DFT results

Task: estimate the DFT-HSE06 result for SnCu2Zn3O6 (P31m).
Answer: atomic volume 12.7 A^3/atom

Q: What does DFT (LDA) give for PbSe (Pm-3m)?
A: The atomic volume is 24.7 A^3/atom.
When PbSe (Fm-3m) is measured, the volume is 28.67 Å³/atom (298 K, diffraction).

Q: What does DFT-PBEsol give for BaCaMg4As4 (Cmmm)?
A: The calculated smallest valence-to-conduction band gap at the same k-point is 0.546 eV.

Q: What does PET-OMAD-S (machine-learned potential) give for güggenite (MgCu2O3)?
A: The atomic volume is 9.9 A^3/atom.
In experiments on MgCu2O3 (Pmmn), the volume is 9.94 Å³/atom (diffraction).